compound	space group	case	method	remark	result	observed
Cd4Zn2SeS3Te2	C2	-4.5% biaxial strain in the (001) plane	PBEsol	-	lowest optical phonon at the zone centre (negative if imaginary) 27.94 cm⁻¹	-
monoclinic Ga₂In₂STeSe₂	Pm, monoclinic	-	LDA	doubtful: it includes the strain energy of another functional's geometry	energy of mixing from In2Ga2SSe3 and In2Ga2STe3 in the Pm structure 7.726 meV/atom	-
trigonal Sn₃Ti₂S₄Se₆	P3m1, trigonal	-	BEEF-vdW	-	volume 26 Å³ per atom	-
alpha-cobalt metal	P6₃/mmc, hexagonal	+2% uniaxial strain along [1-100]	PBEsol+SOC	-	magnetic moment 1.6 μB per atom	unstrained Co (hexagonal, P63/mmc): saturation moment per atom = 1.715 μB (near 0 K)
monoclinic TlLiRb₂I₄	P2/m, monoclinic	-	DSH+SOC	-	theoretical smallest direct gap 4.925 eV	-
tetragonal GaAlMn₂LaGe	P4mm, tetragonal	-	r²SCAN	doubtful: it relaxed to a cell whose proportions differ from the given one's by over 8%	formation energy -0.3 eV per atom	-
rhombohedral AlGa₃N₃P	R3m, rhombohedral	-	optB88-vdW	doubtful: the gap is so narrow that the bands may be inverted	hole mass (harmonic mean over directions) 0.350 m_e	-
RbNaMgO2	C2/c	-	TM	-	volume 16 Å³ per atom	-
Na4GaCl5	C2/m	-	r²SCAN	-	mean distance from Cl to its 6 nearest neighbours 2.856 Å	-
tetragonal InCuBr₄	I-4, tetragonal	-	PBEsol	-	theoretical band gap 1.1 eV	-
rhombohedral GaIn₄AsSb₄	R3m, rhombohedral	at 6 GPa	HISS	-	volume 29 Å³ per atom	-
K2SrSnS4	I-42m	-4.5% biaxial strain in the (001) plane	PBEsol	-	lowest optical phonon at the zone centre (negative if imaginary) 77.30 cm⁻¹; mean electronic relative permittivity 5.158; long-wavelength refractive index (mean over directions) 2.271; birefringence (extraordinary less ordinary index) 0.074	-
tetragonal PbCdAgNaO₄	I-4, tetragonal	-	r²SCAN	-	volume 17 Å³ per atom	-
cubic magnesium methanide	Fm-3m, cubic	+2.25% biaxial strain in the (110) plane	PBEsol	-	energy relative to the unstrained cell 8.829 meV/atom; mean in-plane stress, positive in tension 4.548 GPa	-
monoclinic NbTa	P2₁/m, monoclinic	-	PBEsol	without LO-TO splitting	highest zone-center phonon 199 cm⁻¹	-
tetragonal AgLi₂AsS₄	I-42m, tetragonal	-	r²SCAN	-	lattice constant a 5.655 Å; lattice constant c 10.43 Å; density 3.236 g/cm³; mean distance to the nearest neighbour 2.289 Å; shortest distance from As to its first shell of neighbours 2.184 Å; longest distance from As to its first shell of neighbours 2.184 Å	-
hexagonal copper aluminium disulphide	P6₃/mmc, hexagonal	-	PBEsol	-	volume 18 Å³ per atom	CuAlS2 (I-42d): volume = 18.38 Å³/atom (diffraction)
ScCu2InO4	P-3m1	-	rev-vdW-DF2	-	formation energy -1.9 eV per atom	-
ZnTe	F-43m	+6.75% shear strain between [001] and [110]	PET-MAD-S 1.6+D3(BJ) (machine-learned potential)	-	energy relative to the unstrained cell 13.21 meV/atom; shear stress 2.277 GPa	-
BaSr2CaPt	P4/mmm	-	MS2	-	theoretical band gap 0.0 eV	-
LaSc2S3	P-3m1	-	r²SCAN	-	formation energy -2.2 eV per atom	-
rhombohedral SrClBr	R-3m, rhombohedral	+0.5% biaxial strain in the (11-20) plane	PBEsol	-	lowest optical phonon at the zone centre (negative if imaginary) 59.02 cm⁻¹; mean electronic relative permittivity 3.214; long-wavelength refractive index (mean over directions) 1.793	-
tetragonal CdAg₂GeS₄	I-4, tetragonal	-	r²SCAN	-	volume 23 Å³ per atom	-
orthorhombic K₃F₂Br	Immm, orthorhombic	+3% uniaxial strain along [100]	r²SCAN	-	lowest optical phonon at the zone centre (negative if imaginary) 48.48 cm⁻¹; mean electronic relative permittivity 2.137; long-wavelength refractive index (mean over directions) 1.462	-
rhombohedral ZnCuLi₃Hf	R3m, rhombohedral	-	r²SCAN	-	lowest optical phonon at the zone centre (negative if imaginary) 93.15 cm⁻¹	-
CoCN2	P63/mmc	-	WC	without LO-TO splitting	highest zone-center phonon 1926 cm⁻¹	-
tetragonal Cr₃V₂	I4/mmm, tetragonal	-	r²SCAN	-	volume 12 Å³ per atom	-
YScLu4Ta2O14	C2/m	-	r²SCAN	-	hole mass (harmonic mean over directions) 1.708 m_e; highest zone-centre vibration of the computed cell 910.3 cm⁻¹	-
tetragonal GaTi₂LaC	P4/mmm, tetragonal	-	WC	-	magnetic moment 0.1 μB per atom	-
CaAgGe	P63/mmc	-	MACE-MPA-0 (machine-learned potential)	-	shear modulus (Hill average) 28.74 GPa; Young's modulus (Hill average) 72.10 GPa; elastic constant C11 110.9 GPa; elastic constant C12 40.93 GPa; elastic constant C13 29.47 GPa; elastic constant C33 53.14 GPa	-
trigonal In₄P₂NSb	P3m1, trigonal	-	PET-OMat-S (machine-learned potential)	-	elastic constant C44 19.62 GPa; Poisson's ratio (Hill average) 0.325; Vickers hardness (empirical estimate) 3.211 GPa; longitudinal speed of sound in a polycrystal 3.943 km/s; transverse speed of sound in a polycrystal 2.006 km/s; elastic Debye temperature 226.5 K	-
monoclinic Sn₂AgCuSc₂S₆	Cm, monoclinic	-1% uniaxial strain along [100]	LDA+U	-	theoretical band gap 0.7 eV	-